[DFT-PBEsol] AgBr [Fm-3m], lattice parameters set to AgCl values (remark: without LO-TO splitting): highest optical phonon frequency at Γ = 131 cm⁻¹ [experiment: unstrained AgBr (rock-salt, Fm-3m): zone-centre TO phonon = 79.6 cm⁻¹]
[PET-OMAD-S (machine-learned potential)] 2H-Ag, uniaxial strain ∥ [0001]: +0.5% (remark: without LO-TO splitting): highest optical phonon frequency at Γ = 170 cm⁻¹
[DFT-PBEsol] MoSe2, sheet, +2% uniaxial strain in its plane, at right angles to a shortest lattice vector (remark: without LO-TO splitting): highest optical phonon frequency at Γ = 354 cm⁻¹
[DFT-PBEsol] InAlO3 [R-3c] (remark: without LO-TO splitting): highest optical phonon frequency at Γ = 703 cm⁻¹
[DFT-r2SCAN] hexagonal Gd2O3 [P-3m1] (remark: without LO-TO splitting): highest optical phonon frequency at Γ = 475 cm⁻¹ [experiment: Gd2O3 (Ia-3): highest zone-centre phonon = 569 cm⁻¹ (powder, Raman)]
[DFT-PBEsol] wurtzite CuH (remark: without LO-TO splitting): highest optical phonon frequency at Γ = 1195 cm⁻¹
[DFT-PBE] AgTaO3 [Pm-3m], on the lattice of KTaO3 (remark: without LO-TO splitting): highest optical phonon frequency at Γ = 491 cm⁻¹
[DFT-PBE] GaAl2N3 [Cmc21] (remark: without LO-TO splitting): highest optical phonon frequency at Γ = 706 cm⁻¹